In4O5(NO3)2 in C2/c by r²SCAN+rVV10 → bulk modulus 35 GPa
rhombohedral KO₂Y in R3̄m by r²SCAN+U → net magnetic moment 0.00 μB/atom
orthorhombic Te₄Tl₂Zn₃ (011) surface in Ibam by r²SCAN+rVV10 → surface energy 0.37 J/m2
ZnO in F-43m by HSE → volume 11.9 Å³/atom; vs observed: ZnO (P63mc): volume 11.90 Å³/atom (293 K, diffraction)
3R-CuO₂Rh, temperature: 300 by Boltzmann equation in the hybrid HSE06 → mean lattice thermal conductivity at 300 K by the Boltzmann equation in HSE06 111.97 W/(m K), lattice thermal conductivity in its worst direction at 300 K by the Boltzmann equation in HSE06 101.16 W/(m K), ratio of the best direction's lattice thermal conductivity to the worst's at 300 K by the Boltzmann equation in HSE06 1.16, mean width of the phonons, as a share of their frequency, at 300 K by the Boltzmann equation in HSE06 0.32 %, share of the lattice thermal conductivity that is tunnelling between modes at 300 K by the Boltzmann equation in HSE06 0.07 %
orthorhombic CaO₁₄Si₄Ta₂ in Pmc2₁ by r²SCAN → net magnetic moment 0.00 μB/atom
hexagonal MoN₂Zn (101̄0) surface in P6₃mc by r²SCAN+rVV10 → work function 4.92 eV
rhombohedral GeIn₂Te₄ in R3̄m by rVV10 → net magnetic moment 0.00 μB/atom
monoclinic CaO₈Ta₂Th in C2 by r²SCAN → mean linear thermal expansion at 300 K in the full quasi-harmonic approximation by r2SCAN 10.1 10⁻⁶/K, share of the positive part of the expansion at 300 K that modes with a negative Grüneisen parameter cancel, by r2SCAN 0.00 %, lowest thermal expansion in any direction at 300 K by r2SCAN -3.6 10⁻⁶/K, highest thermal expansion in any direction at 300 K by r2SCAN 18.8 10⁻⁶/K
hexagonal Ge₃Mg₂O₈ in P6₃mc by HSE → theoretical least direct gap 4.83 eV, theoretical band gap with spin-orbit coupling 4.79 eV
rhombohedral B₆CScTi₃ in R3m by r²SCAN → net magnetic moment 0.00 μB/atom
trigonal AgB₃Re₂ in P3̄m1, gap: HSE06, wavelength: 193, period: 100, width: 30, height: 150 by Meep, on r²SCAN+rVV10 → wire-grid extinction ratio at 193 nm 24.5 dB, wire-grid transmittance at 193 nm 30 %
tetragonal PbPoSn₂Te₂ in I4/mmm by r²SCAN+rVV10 → bulk modulus 45 GPa
rhombohedral Al₃CoO₆ in R3 by r²SCAN+U → shear modulus 165 GPa, Young's modulus 408 GPa
monoclinic HfNa₂NiO₄ in P2/m by r²SCAN+U → theoretical band gap 3.73 eV
tetragonal Au₂BaLa₂Sb₄Zn in I4̄2d by r²SCAN+rVV10 → bulk modulus 65 GPa
orthorhombic AuSbTe in P2₁2₁2₁ by strained cells' stresses (r²SCAN+rVV10) → longitudinal modulus, as AMSET was given it 60 GPa
CaMgSnO4 in P21/c by r²SCAN → shear modulus 89 GPa, Young's modulus 224 GPa
trigonal Al₂MgS₅Sn in P3̄m1 by an independent-particle absorption spectrum (r²SCAN+rVV10, shifted to HSE06's gap) → theoretical height of the onset of absorption above the band gap 0.84 eV, birefringence at 589 nm 0.292, refractive index at 589 nm 3.15
rhombohedral Cu₂SiSr (101̄4) surface in R3̄m by r²SCAN → work function 3.19 eV
cubic Ba₃Cu₃Ge₂₀ in Pm3̄n by r²SCAN+rVV10 → formation energy -0.19 eV/atom
hexagonal LiN₂W in P6₃/mmc by GGA-PBEsol → shear modulus 85 GPa, Young's modulus 219 GPa
tetragonal B₂TaW in I4₁md by Meep, on r²SCAN → contrast of the mask's dense lines 95.0 %, mask's difference in best focus between two pitches 5.7 nm
trigonal Ge₇Mg₂Ni₉ in P3̄m1 by GGA-PBEsol → density 7.14 g/cm³, energy above competing phases 55 meV/atom, states at Fermi level 0.50 per eV per atom